Calculated properties

Fe12NiPd3 in Pm-3m by SOGGA => average volume per atom 12 A^3/atom
Sr3CaCd4O8 in Pm by r²SCAN => average volume per atom 15 A^3/atom
MgN4SrTi2 in P4mm by GGA-PBEsol => average volume per atom 13 A^3/atom
F3P in P63, at 3 GPa by rev-vdW-DF2 => average volume per atom 14 A^3/atom
Cu3IrTa4 in Pmmm, +0.75% uniaxial strain along [010] by HISS+SOC => average volume per atom 15 A^3/atom
TiWCo5Pt in Pmm2 by GGA-PBEsol => average volume per atom 12 A^3/atom
Ba2F6Zn in I4/mmm, -3% biaxial strain in the (110) plane by HSE => average volume per atom 15 A^3/atom
CFe2Ge2HfY in Cm by r²SCAN => average volume per atom 15 A^3/atom
AgCuIr4 in Amm2 by HSE => average volume per atom 14 A^3/atom
Ba2TiSnO6 in P4/mmm, -0.75% uniaxial strain along [001] by r²SCAN => average volume per atom 13 A^3/atom
L12 Cu3Pd, -1.5% uniaxial strain along [110] by GGA-PBEsol => average volume per atom 12 A^3/atom; vs experimental value: unstrained Cu3Pd (Pm-3m): volume = 12.56 Å³/atom (diffraction)
Au3Cd in I4/mmm by PET-MAD-S 1.6 (machine-learned potential) => average volume per atom 18 A^3/atom; vs experimental value: Au3Cd (P4/mmm): volume = 17.46 Å³/atom (diffraction)
Ta8W in I4/mmm by PET-MAD-S 1.6 (machine-learned potential) => average volume per atom 18 A^3/atom
AlAs3BIn in P3m1, P3m1 order with 50% unlike pairs by GGA-PBEsol => average volume per atom 21 A^3/atom
Al4As3Sb in R3m, -1% uniaxial strain along [0001] by N12 => average volume per atom 24 A^3/atom
Pd3CoPtNi7 in Pmm2 by r²SCAN => average volume per atom 12 A^3/atom
As2O3 in R3m, -1% uniaxial strain along [1-100] by rev-vdW-DF2 (remark: doubtful: it relaxed to a cell whose proportions differ from the given one's by over 8%) => average volume per atom 18 A^3/atom; vs experimental value: unstrained As2O3 (P21/c): volume = 16.56 Å³/atom (diffraction)
Ag4Cd4Bi in I4/mmm by r²SCAN => average volume per atom 20 A^3/atom
ordered SiS1.5Se0.5 in P1, P1 order by rev-vdW-DF2 => average volume per atom 25 A^3/atom
Co2Cu2GaSb in P-6m2 by GGA-PBEsol => average volume per atom 13 A^3/atom
AlCo7FeTa3 in P3m1 by SevenNet-0 (machine-learned potential) => average volume per atom 13 A^3/atom
Br4Cl2LuY in C2 by rev-vdW-DF2 => average volume per atom 32 A^3/atom
PdSi3Zr3 in C2/m by GGA-PBEsol => average volume per atom 17 A^3/atom
L1₁-ordered CuPt by BLYP => average volume per atom 15 A^3/atom
ScRuNiGe2 in I-4m2 by SevenNet-0 (machine-learned potential) => average volume per atom 16 A^3/atom
CO2 in Pnma by rVV10 => average volume per atom 14 A^3/atom; vs experimental value: CO2 (Pa-3): volume = 14.82 Å³/atom (150 K, diffraction)
Ag7Bi3 in C2/m by r²SCAN => average volume per atom 21 A^3/atom
MoV2Te4 in C2/m by GGA-PBEsol (remark: doubtful) => average volume per atom 23 A^3/atom
Ni2AuZn in I4/mmm, -0.75% biaxial strain in the (001) plane by PET-OMat-S (machine-learned potential) => average volume per atom 13 A^3/atom
In2SSn in I-42d, +4.5% biaxial strain in the (001) plane by GGA-PBEsol => average volume per atom 31 A^3/atom
ordered InP0.5As0.5 in P4/mmm by vdW-DF3-opt2 => average volume per atom 22 A^3/atom
Co2P2U in P4/nmm by DFT-LDA => average volume per atom 13 A^3/atom